First-principles data

With r²SCAN+D3(BJ)-ATM, we obtain for InOH [Fddd] an E_form of -0.9 eV atom⁻¹.

With GGA-PBEsol, we obtain for NbRuRhCo [Pmmm] an E_form of -0.3 eV atom⁻¹.

Calculations on Mg₃ZnSeTe₃ [R3m] with AM05 yield an E_form of -0.8 eV atom⁻¹.

Calculations on rock-salt TaC [Fm-3m] with GGA-PBE yield an E_form of -0.6 eV atom⁻¹. In experiments on it, the formation enthalpy is -144.1 kJ/mol (compiled thermochemical value).